Computed values

## KLi2VO4 (space group I-42m), at 2.5 GPa
DD-r2SCANH results
calculated direct band gap: 7.316 eV

## R-niobia, +2% axial strain in the [010] direction
DD-r2SCANH results
calculated direct band gap: 5.133 eV
observed: unstrained Nb2O5 (orthorhombic T-phase, Pbam): band gap 3.42 eV (powder, UV-vis spectroscopy)

## BN (space group Fmm2), at 2 GPa
evGW0@r2SCAN results
calculated direct band gap: 6.618 eV
observed: BN (hexagonal (h-BN), P63/mmc): smallest direct gap 6.45 eV (film, doped, 300 K, photocurrent excitation spectroscopy)

## In2Ga2AsSb3 (space group P-4m2)
HSEsol results
calculated direct band gap: 0.353 eV
directionally averaged hole effective mass (harmonic mean): 0.060 m₀